{"compound": "Sn2S3Se", "space_group": "P3m1", "system": "+2% biaxial strain in the (0001) plane", "method": "PBE+D3(BJ)", "V/N [Å3/atom]": 23.6}
{"compound": "C2 Pb1 Si1", "space_group": "P-6m2", "method": "DFT (LDA)", "V/N [Å3/atom]": 17.3}
{"compound": "C15 TaV2", "space_group": "Fd-3m", "method": "PET-MAD-S 1.6 (machine-learned potential)", "V/N [Å3/atom]": 14.9, "experimental value": "volume = 15.29 Å³/atom (diffraction)"}
{"compound": "B2 Ge1 O6 Pb1", "space_group": "R-3", "system": "-1.5% equibiaxial strain in (0001)", "method": "DFT-PBE", "V/N [Å3/atom]": 11.5}